Computed values

Rh by PBEsol -> highest zone-center phonon frequency of the computed cell 240.1 cm-1, Poisson's ratio (Hill) 0.248, longitudinal sound velocity v_l (polycrystalline) 6.514 km/s, transverse wave speed c_T in a polycrystalline solid 3.771 km/s, Debye temperature from elastic constants 523.4 K [experimental value: Poisson's ratio 0.26 (polycrystal, 295 K), longitudinal speed of sound 6190 m/s, transverse speed of sound 3.64 km/s (polycrystal), Debye temperature 480 K (fcc)]